Task: estimate the VASP (PBEsol) result for 3C-SiC grown at T = 2200 °C with anion share 1 and doped with Al to a concentration of 10^19.2 cm^-3.
Answer: log₁₀ of the free-hole density n_h in cm⁻³ 19.08, log₁₀ of the solute saturation concentration in cm⁻³ 20.74 and supersaturation in energy terms -0.960 eV

Task: estimate the VASP (PBEsol with hybrid band edges) result for CdTe doped to 10^16.5 cm⁻³ with phosphorus and grown at 700 °C with the anion chemical potential a fraction 0.6 of the way from the anion-poor to the anion-rich limit.
Answer: log₁₀ of the free-hole density n_h in cm⁻³ 16.51, log10 of the number of compensating elementary charges per cm³ 14.23 and supersaturation in energy terms -0.305 eV

Q: What does r²SCAN+rVV10 give for the (010) surface of CrB-type YbSi (Cmcm)?
A: The WF is 2.42 eV.

Q: What does r2SCAN give for MnNiP (#62)?
A: The maximum atomic magnetic moment μ_max is 3.44 μ_B, the saturation magnetisation μ_0M_s is 0.00 T, the magnitude of the spin polarization at the Fermi level is 0.0 % and the energy of the lowest non-ferromagnetic order relative to the ferromagnetic state is -63 meV per magnetic atom.

Q: What does r²SCAN solubilities by mass action, with pair-diffusion equations give for 60 nm thick Ge layer doped with 2×10²⁰ cm⁻³ P on a substrate with 1×10¹⁶ cm⁻³ Ga after annealing for 10000 s at 600 °C?
A: The electrically active surface concentration is 2.56 10¹⁹ cm⁻³.

Task: estimate the the study of a defect (r²SCAN+rVV10, against HSE06's band edges) result for Se on Br's site in CsCdBr3 (P63/mmc).
Answer: defect formation energy E_f (E_F at midgap, most favorable chemical potentials) 1.05 eV, acceptor-related emission peak energy 1.55 eV and classical carrier capture barrier ΔE_b 0.70 eV

Task: estimate the r²SCAN+U result for Sr6Ni4Ga2O17 (#174).
Answer: calculated band gap 1.79 eV

Q: What does our DFT code (PBEsol) give for Si: silicon with 1 Cu, 1 Si and 2 H added, in charge state +1, structure 04d5fa?
A: The E − E_start is -0.38 eV.

Q: What does r2SCAN give for Ca3NiCu2 (#15)?
A: The cell volume per atom is 22.8 Å^3/atom.

Task: estimate the learned potential, on a structure that it relaxed and DFT didn't result for the (001) surface of Rh6Ir3Au (P4/mmm).
Answer: ΔE_N* (MLFF energy and relaxation, not DFT-relaxed) -0.12 eV, ΔE_O* (MLFF energy and relaxation, not DFT-relaxed) 0.57 eV and E_ads(N) − E_ads(O) from an MLIP (MLIP-relaxed structure, no DFT relaxation) -0.69 eV

Q: What does r2SCAN give for IrSnSb (P2/m)?
A: The enthalpy of formation is -0.24 eV per atom.

Task: estimate the r2SCAN result for HfNi2Si3 (#139).
Answer: ρ 7.65 g cm⁻³, energy above the convex hull of competing phases -4 meV atom⁻¹, energy of cohesion 5.61 eV per atom and Fermi-level density of states 0.30 per eV per atom

Q: What does VASP (PBEsol with hybrid band edges) give for SnS doped to 10^19.7 cm⁻³ with thallium and grown at 700 °C with the anion chemical potential a fraction 0.9 of the way from the anion-poor to the anion-rich limit?
A: The log₁₀ of the free-hole density n_h in cm⁻³ is 19.90, the log10 of the number of compensating elementary charges per cm³ is 15.26, the log₁₀ of the solute saturation concentration in cm⁻³ is 20.65 and the supersaturation in energy terms is -0.422 eV.

Measurements on SrGaO(BO3) (Pccn) find a volume of 14.18 Å³/atom (diffraction).
Q: What does r2SCAN give for SrGaO(BO3) (Pccn)?
A: The cell volume per atom is 14.2 Å^3/atom.

Task: estimate the r²SCAN+D4 result for W2O5Cl2 (#12).
Answer: cell volume per atom 17.2 Å^3/atom

Q: What does PBE give for the (100) surface plane of Pd2B2O (#139)?
A: The WF is 4.14 eV.

Q: What does VASP (PBEsol) give for GaAs grown at 900 °C and anion share 0.77 with Be and Te doping concentrations of 10^20.3 and 10^18.2 cm⁻³?
A: The log₁₀ of the free-hole density n_h in cm⁻³ is 20.30, the log₁₀ of the solute saturation concentration in cm⁻³ is 20.84 and the supersaturation in energy terms is -0.368 eV.

Q: What does r2SCAN give for CaY3H11 (#160)?
A: The magnetic moment per atom is 0.00 μB/atom.

Q: What does VASP (PBEsol with hybrid band edges) give for WS2 doped to 10^18 cm⁻³ with tantalum and grown at 700 °C with the anion chemical potential a fraction 0.1 of the way from the anion-poor to the anion-rich limit (remark: in holes, at the solubility limit)?
A: The doping limit in cm⁻³ (log10) is 19.70.

Measurements on BiCuTe2 (phase not stated) find a formation enthalpy of -61.3 kJ/mol (298 K, EMF).
Q: What does a learned potential, on a structure that the potential relaxed and DFT didn't give for BiCuTe2 (#122)?
A: The volume of the MLFF-optimized structure without DFT optimization is 33.32 Å^3/atom, the MLIP formation energy (MLIP-relaxed structure, no DFT relaxation) is -0.001 eV per atom and the ΔE_MLIP vs. competing phases (MLIP-relaxed, not DFT-relaxed) is 157 meV atom⁻¹.

Experiment gives UCo2Ge2 (I4/mmm) a band gap of 0 eV (LT, ThCr2Si2 type, a metal, no gap).
Q: What does r2SCAN give for UCo2Ge2 (#139)?
A: The calculated band gap is 0.00 eV.

Task: estimate the r2SCAN result for ScHfCN (#129).
Answer: ρ 8.64 g cm⁻³, energy of cohesion 7.30 eV per atom and Fermi-level density of states 0.075 per eV per atom

Task: estimate the r2SCAN result for NaNi2Ga (#225).
Answer: calculated band gap 0.00 eV

Q: What does HSE06 give for RbICl (#139)?
A: The calculated band gap is 2.83 eV.

Q: What does r²SCAN+rVV10 give for Ac2Ni2Hg (#65) (along: 0 1 0)?
A: The theoretical tensile strength is 7.9 GPa and the tensile strain at maximum stress is 28 %.

Q: What does learned potential, on a structure that it relaxed and DFT didn't give for the (001) surface of LiFeP (P4/nmm)?
A: The nitrogen adatom adsorption energy E_ad predicted by an ML potential on its own relaxed structure is 0.84 eV.

When Ir2Si (Pnma) is measured, the density is 17.066 g/cm³ (X-ray).
Q: What does r2SCAN give for Ir2Si (#62)?
A: The ρ is 16.98 g cm⁻³, the energy above the convex hull of competing phases is 75 meV atom⁻¹, the energy of cohesion is 6.80 eV per atom and the Fermi-level density of states is 0.45 per eV per atom.

Task: estimate the r²SCAN+rVV10 result for CdI (#12).
Answer: ρ 5.67 g cm⁻³, energy above the convex hull of competing phases 60 meV atom⁻¹ and energy of cohesion 1.86 eV per atom

Q: What does HSE06 give for TlSbO3 (P-31c)?
A: The calculated smallest direct gap is 3.27 eV.

Task: estimate the r²SCAN+rVV10 result for the (110) surface plane of LiMgPtSn (#216).
Answer: surface energy per unit area 1.10 J/m2

Task: estimate the r²SCAN+D4 result for GaAlTeSe (Fmmm).
Answer: magnetic moment per atom 0.00 μB/atom

Q: What does r2SCAN give for the (10-11) surface plane of TiMoN2 (#194)?
A: The surface energy per unit area is 1.44 J/m2.